We ran r²SCAN on RbKLiFeF6 [F-43m] and found that its average volume per atom is 13.2 Å³/atom.
We ran r2SCAN+rVV10 on HoTlS₂ [R3̄m] and found that its average volume per atom is 25.4 Å³/atom.
When Bi₃SnLi [R3m] is calculated with r²SCAN, the average volume per atom is 31.2 Å³/atom.
When NbInO₃ [Fd3̄m] is calculated with r²SCAN, the average volume per atom is 14.8 Å³/atom.
We ran rev-vdW-DF2 on FeMoGe [F4̄3m] and found that its average volume per atom is 14.6 Å³/atom.
When Hf4CN3 [P-3m1] is calculated with r²SCAN, the average volume per atom is 12.1 Å³/atom.
We ran r²SCAN on TaDyB₄ [P6/mmm] and found that its average volume per atom is 10.3 Å³/atom.
We ran r²SCAN on Au₁₂Re₃WTa₈ [P4mm] and found that its average volume per atom is 17.2 Å³/atom.
We ran r2SCAN+rVV10 on Bi₂SrLi₂Na₂ [R3̄m] and found that its average volume per atom is 27.7 Å³/atom.
When Sn₄CaTe₅ [I4/mmm] is calculated with r2SCAN+rVV10, the average volume per atom is 31.9 Å³/atom.
When La2MgB2O7 [P-421m] is calculated with HSE06, the average volume per atom is 11.8 Å³/atom.
We ran HSE06 on AlLaTeO₆ [P6̄c2] and found that its average volume per atom is 12.9 Å³/atom.
We ran r2SCAN+rVV10 on Bi2Te3 [P-3m1] and found that its average volume per atom is 35.7 Å³/atom. Experiment gives Bi2Te3 (R-3m) a volume of 33.95 Å³/atom (diffraction).
When KFeSiO4 [Pna21] is calculated with r2SCAN+U+rVV10, the average volume per atom is 14.7 Å³/atom.
When PtSi2 [Pa-3] is calculated with r²SCAN, the average volume per atom is 16.9 Å³/atom.
We ran r²SCAN on Bi₂La₂SrO₂ [I4/mmm] and found that its average volume per atom is 27.2 Å³/atom.
We ran optB86b-vdW on SnPt₃K₂S₆ [R3̄m] and found that its average volume per atom is 23.4 Å³/atom.
We ran r²SCAN on Cd₃Ag₆As₄Se₉S₃ [R3] and found that its average volume per atom is 26.0 Å³/atom.
We ran HSEsol on ScBiO₃ [R3c] and found that its average volume per atom is 13.4 Å³/atom. Measurements on ScBiO3 (C2) find a volume of 13.73 Å³/atom (diffraction).
When PbSe₂ [Pa3̄] is calculated with r2SCAN+rVV10, the average volume per atom is 30.8 Å³/atom.
When SnIn₂Te₃ [P3m1] is calculated with r2SCAN+rVV10, the average volume per atom is 35.3 Å³/atom.
When ScTi2N3 [C2/m] is calculated with r²SCAN, the average volume per atom is 10.0 Å³/atom.
When Pd₉Ti₇Sb₉ [C2] is calculated with PBEsol, the average volume per atom is 20.6 Å³/atom.
We ran r2SCAN+rVV10 on KCuTe [P63/mmc] and found that its average volume per atom is 27.9 Å³/atom. As measured, it has a volume of 28.57 Å³/atom (diffraction).